First-principles data

the platinum nickel germanide PtNiGe2 (Pmc2_1) (+2% uniaxial strain along [001], other dimensions held) was studied in DFT-PBE, where its calculated band gap equals 0.00 eV.
ordered Hf0.5Zr0.5O2 (P-4m2) was studied in DFT-HSE06, where its calculated band gap equals 5.97 eV.
ordered Zr0.75Ti0.25S2 (Amm2) (at 3 GPa) was studied in DFT (LDA), where its calculated band gap equals 0.40 eV.
Within HSE06@PBE, ordered InTe0.375Se0.375S0.25 (P3m1) (+2.4% uniaxial strain along [1-100], other dimensions held) (remark: doubtful: the gap is so narrow that the bands may be crossed or inverted) is found to have a calculated band gap of 0.07 eV.
Ba2LaFe3O9 (P-3m1) (+1% uniaxial strain along [11-20]) was studied in DFT (LDA), where its calculated band gap equals 0.00 eV.
Within r2SCAN+D4, SbGaS3 (R3c) (at 0.5 GPa) is found to have a calculated band gap of 0.93 eV.
Within DFT-r2SCAN, the indium vanadium selenide InVSe4 (P2_1/c) (spins alternating (001) planes) is found to have a calculated band gap of 0.00 eV.
the Fe-Co-Pt compound Fe2Co3Pt3 (P-4m2) (-2.4% uniaxial strain along [001]) was studied in DFT-PBEsol, where its calculated band gap equals 0.00 eV.
Within HSE06@PBE, the magnesium thallium aluminum bromide Mg2TlAlBr8 (Cmmm) is found to have a calculated band gap of 1.80 eV.
Within DFT-HSE06, ordered BiTe0.5Se0.5 (P3m1) (remark: doubtful: the step to a band edge, which was taken from another method's bands, may not hold here) is found to have a calculated band gap of 0.17 eV.
When unstrained BaTiO3 (Pm-3m) is measured, the band gap is 3.41 eV (thermal gap from high-temperature equilibrium conductivity (above 600 C), conductivity minimum vs PO2). cubic BaTiO3 (Pm-3m) (-3% biaxial strain in the (110) plane) was studied in GW (G0W0 from PBE), where its calculated band gap equals 2.98 eV.
Measurements on ZnO (P63mc) find a band gap of 3.37 eV (wurtzite, bulk). wurtzite zinc oxide was studied in DFT-HSE06, where its calculated band gap equals 2.51 eV.
TaW2N3 (I4/mmm) (on the lattice of TaNb2N3) was studied in DFT-r2SCAN, where its calculated band gap equals 0.00 eV.
barium orthostannate (Ba2SnO4) (I4/mmm) was studied in HSE06@PBE, where its calculated band gap equals 3.96 eV.
Within DFT-r2SCAN, the barium zirconium tin oxide Ba4ZrSnO8 (C2/m) is found to have a calculated band gap of 3.94 eV.
PbSiP2 (R3m) (at 4 GPa) was studied in PBE+D3(BJ), where its calculated band gap equals 0.00 eV.
Measurements on LiZnPS4 (I-4) at ambient pressure find a band gap of 3.38 eV (powder, optical gap). LiZnPS4 (I-4) (at 2 GPa) was studied in DFT-PBEsol, where its calculated band gap equals 2.50 eV.
the hafnium vanadium oxide HfVO4 (P2_1) was studied in DFT (LDA) (remark: doubtful), where its calculated band gap equals 0.00 eV.
Within DFT-PBEsol, the vanadium boride V3B4 (Immm) (+1.6% biaxial strain in the (001) plane, other dimensions held) is found to have a calculated band gap of 0.00 eV.
ordered Sn0.5Ge0.5Se (Pm) (+3.6% shear strain between [001] and [010]) was studied in r2SCAN+rVV10 (remark: doubtful: the gap is so narrow that the bands may be crossed or inverted), where its calculated band gap equals 0.14 eV.
Within DFT (LDA), calcite-type TiBO3 (R-3c) is found to have a calculated band gap of 0.00 eV.
Within DFT-r2SCAN, cubic perovskite CsCaBr3 (Pm-3m) is found to have a calculated band gap of 5.19 eV.
Measurements on MgSiN2 (wurtzite-type superstructure, orthorhombic, Pna21) find a band gap of 5.6 eV (powder, X-ray absorption and emission spectroscopy). Within DFT-r2SCAN, magnesium silicon nitride (MgSiN2) (P3m1) is found to have a calculated band gap of 2.15 eV.
Measurements on SiC (P63mc) find a band gap of 3.3 eV (2H, indirect). Within DFT-PBEsol, 2H-SiC (P63mc) (started as wurtzite) is found to have a calculated band gap of 2.12 eV.
zinc silicon nitride (ZnSiN2) (R-3m) (on the lattice of ZnGeN2) was studied in GW (G0W0 from PBE), where its calculated band gap equals 2.55 eV.
Within DFT-PBEsol, Sc3Al2InN6 (C2/m) (+3% biaxial strain in the (001) plane, other dimensions held) is found to have a calculated band gap of 0.79 eV.
Within DFT-PBEsol, NbCr4MoC6 (P-6m2) (on the lattice of NbW4MoC6) is found to have a calculated band gap of 0.00 eV.
Within DFT-PBEsol, the scandium ruthenium iridium phosphide Sc3RuIr2P3 (Amm2) (+1% biaxial strain in the (010) plane) is found to have a calculated band gap of 0.00 eV.
Experimentally, Ba0.5Sr0.5TiO3 (alloy, Pm-3m) has a band gap of 3.46 eV (film, optical absorption edge). Within DFT-PBEsol, ordered Ba0.5Sr0.5TiO3 (P4/mmm) is found to have a calculated band gap of 1.84 eV.
Within PBEsol+D3(BJ), ordered CdSe0.5Te0.5 (R3m) (on the lattice of Hg2SeTe) (remark: doubtful: the gap is so narrow that the bands may be crossed or inverted) is found to have a calculated band gap of 0.11 eV.
Within revPBE, ordered Zr0.5Ti0.5Si (Pmm2) is found to have a calculated band gap of 0.00 eV.
Within DFT-PBEsol, a 2D sheet of WAsBr (+1% biaxial strain in its plane) is found to have a calculated band gap of 0.82 eV.